[r2SCAN] Y3O4Cl (space group Cmcm): volume = 17.0 Å³/atom
[r²SCAN+rVV10] SbScY (space group No. 129): volume = 25.4 Å³/atom
[r2SCAN] K2Mg2O3 (space group No. 14): volume = 15.0 Å³/atom
[r2SCAN] BaW2O6 (space group Cmcm): volume = 14.1 Å³/atom
[r2SCAN] C4Ta3Ti (space group No. 139): volume = 10.9 Å³/atom
[r2SCAN] Si4Ti3Zr2 (space group No. 14): volume = 16.2 Å³/atom
[HSE06] AsBi3Se3 (space group No. 11): volume = 30.9 Å³/atom
[r2SCAN] InTe4Zr2 (space group No. 12): volume = 34.0 Å³/atom
[r²SCAN+rVV10] Al4O8Si (space group No. 12): volume = 9.4 Å³/atom
[r2SCAN] RuZr4 (space group No. 87): volume = 20.7 Å³/atom
[r2SCAN] LaSc3Se6 (space group P21/m): volume = 24.3 Å³/atom
[r2SCAN] Al5Cu5Pr2 (space group No. 47): volume = 16.9 Å³/atom
[r2SCAN] Lu2Hf2O7 (space group C2/m): volume = 15.6 Å³/atom
[r²SCANh] Al2GaP3 (space group No. 9): volume = 20.4 Å³/atom
[r2SCAN] C4HfZr4 (space group No. 2): volume = 14.4 Å³/atom
[r²SCAN+U] ilmenite-type O3SnZn (space group No. 148): volume = 11.4 Å³/atom
[r²SCAN+U] BaCoO5Y2 (space group No. 44): volume = 13.8 Å³/atom; vs experiment: BaCoO5Y2 (Pnma): volume 13.78 Å³/atom (diffraction)
[r²SCAN+rVV10] S3SeSn4 (space group No. 2): volume = 25.3 Å³/atom
[r2SCAN] BiCa2HoMn4O12 (space group No. 6): volume = 10.9 Å³/atom
[r²SCAN+U] MnO6SbV (space group No. 14): volume = 11.1 Å³/atom; vs experiment: MnO6SbV (Pbcn): volume 11.01 Å³/atom (diffraction)
[r2SCAN] GaGeMn2 (space group No. 4): volume = 14.5 Å³/atom
[r2SCAN] O3SrZn2 (space group No. 36): volume = 14.2 Å³/atom
[HSE06] Zn2TeS (space group I-42d): volume = 24.1 Å³/atom
[r2SCAN] A15 InNb3: volume = 18.7 Å³/atom; vs experiment: volume 18.64 Å³/atom (diffraction)
[r²SCAN+rVV10] AlGeTe3 (space group No. 162): volume = 29.9 Å³/atom
[r2SCAN] Ac4P3Se (space group No. 65): volume = 31.4 Å³/atom
[r²SCAN+rVV10] BeMgS2 (space group No. 122): volume = 18.0 Å³/atom
[r2SCAN] CaCoN (space group No. 131): volume = 14.9 Å³/atom
[r2SCAN] CuHf4N2 (space group No. 63): volume = 14.6 Å³/atom
[r2SCAN] AsAuSb (space group No. 198): volume = 22.9 Å³/atom
[r2SCAN] AlBW MAB phase: volume = 11.5 Å³/atom
[r²SCAN+rVV10] Cd4STe3 (space group No. 25): volume = 31.9 Å³/atom